rhombohedral Sc$_2$O$_3$ (R3m, No. 160) by rigid-ion Morse (force field) (remark: without LO-TO splitting) → highest zone-center phonon frequency 850 cm-1; vs experiment: Sc2O3 (Ia-3): highest zone-centre phonon 669 cm⁻¹ (powder, Raman)
YVF7 (P21/m) by PBE+U → formation energy -3.71 eV/atom
W6AlSiC4 (P-6m2) by PW91 → density of states within about 0.4 eV of the Fermi level 0.611 states/eV per atom
trigonal InPd$_2$Ni$_2$Au$_2$Ge (P3m1, No. 156), at p = 3 GPa by GGA-PBEsol → theoretical band gap 0.00 eV
Hf3Zr (Pmm2), at 2 GPa by GGA-PBEsol → volume 21.5 Å³/atom
BN (P-6m2) by rev-vdW-DF2 → lowest optical phonon at the zone centre (negative if imaginary) 48.86 cm⁻¹
NiZnCr3O8 (Cmc21) by r²SCAN → net magnetic moment 0.31 μB/atom
orthorhombic V$_2$ZrNbSi$_4$ (Pmm2, No. 25) by SCAN → density of states within about 0.2 eV of the Fermi level 0.595 states/eV per atom
CuPt-ordered Ga$_{0.5}$Al$_{0.5}$As, +1.5% strain applied along the [0001] axis by GGA-PBE → theoretical band gap 0.60 eV
trigonal Al$_2$EuSi$_2$ (P-3m1, No. 164) by GGA-PBEsol → formation energy -0.39 eV/atom
hexagonal Cd$_5$Pd$_5$Sr$_2$ (P-6m2, No. 187), +1.2% (0001) biaxial strain by GGA-PBEsol → theoretical band gap 0.00 eV
Sc2BN3 (P-3m1) by r²SCAN (remark: doubtful: the cell is unstable against strain in DFT) → elastic constant C11 105.3 GPa, elastic constant C12 468.4 GPa, elastic constant C13 115.5 GPa, elastic constant C33 494.4 GPa, elastic constant C44 -50.93 GPa
InGaSb2 (P3m1) by DFT-LDA → lowest optical phonon at the zone centre (negative if imaginary) 32.11 cm⁻¹
tetragonal ordered Mg$_{0.25}$Hg$_{0.5}$Zn$_{0.25}$Se (P-4m2, No. 115) by SevenNet-l3i5 (machine-learned potential) → volume 28.0 Å³/atom
monoclinic Co$_4$YLaP$_4$ (C2/m, No. 12), AFM, alternating (110) planes by GGA-PBE → net magnetic moment 0.00 μB/atom
hexagonal GaLaGe (P-6m2, No. 187) by WC → mean Fermi velocity 4.358 10⁵ m/s
Ge3 Mo2 Si5 Ta2 (#38) by MACE-MPA-0 (machine-learned potential) → lowest optical phonon at the zone centre (negative if imaginary) 92.42 cm⁻¹
rhombohedral Ni$_3$PdSi$_4$ (R3, No. 146) by MACE-MPA-0 (machine-learned potential) → bulk modulus 176 GPa
trigonal ordered WS$_{1.5}$Se$_{0.5}$ (P3m1, No. 156) by vdW-DF-C09 → theoretical band gap 0.80 eV
BiVBr6, sheet, +3% uniaxial strain along a shortest lattice vector by GGA-PBE → ionization energy 5.82 eV
CdSn3O4 (P4mm), on the lattice of MgSn3O4 by HSE06@PBE → theoretical smallest direct gap 1.668 eV
monoclinic ordered LiTa$_{0.5}$Nb$_{0.5}$O$_3$ (C2, No. 5), (001) biaxial strain, ε$_∥$ = +1.5%, ε$_⊥$ = 0 by GGA-PBE (remark: doubtful) → mean electron effective mass 3.36 m_e
Ti2W3 (Fmmm), -1.5% biaxial strain in the (010) plane by r²SCAN → lattice constant a 3.126 Å, lattice constant b 4.574 Å, lattice constant c 22.00 Å, density 13.67 g/cm³, mean distance to the nearest neighbour 2.684 Å, shortest distance from W to its first shell of neighbours 2.670 Å
defect chalcopyrite CdGa2Te4 (I-4) by DFT-LDA → volume 30.1 Å³/atom; vs experiment: volume 31.32 Å³/atom (diffraction)
monoclinic ordered Hf$_{0.5}$Zr$_{0.5}$N (Cm, No. 8) by WC → theoretical band gap 0.00 eV
orthorhombic MoWNbSi$_6$ (Imm2, No. 44) by MACE-MPA-0 (machine-learned potential) → formation energy -0.44 eV/atom
chalcopyrite MgSiP$_2$ (I-42d, No. 122) by HSE06@PBE → theoretical band gap 1.93 eV; vs experiment: band gap 2.34 eV (chalcopyrite, UV-vis-NIR transmittance)
Cu4S3Se (P3m1) by PET-OMAD-S (machine-learned potential) → volume 17.5 Å³/atom
BiSbSe$_3$, two-dimensional structure by GGA-PBEsol → mean electron effective mass 0.11 m_e
orthorhombic Ni$_5$PtFe$_2$ (Pmm2, No. 25), +1% strain applied along the [001] axis by GGA-PBEsol → lattice constant a 3.557 Å, lattice constant b 3.557 Å, lattice constant c 14.30 Å, density 11.01 g/cm³, mean distance to the nearest neighbour 2.478 Å, shortest distance from Ni to its first shell of neighbours 2.461 Å
Pb2ZrTiO6 (P4mm), -3% uniaxial strain along [110] by HSE → theoretical smallest direct gap 3.892 eV
CdPSe3, sheet, +1% biaxial strain in its plane by HSE06@PBE → ionization energy 6.18 eV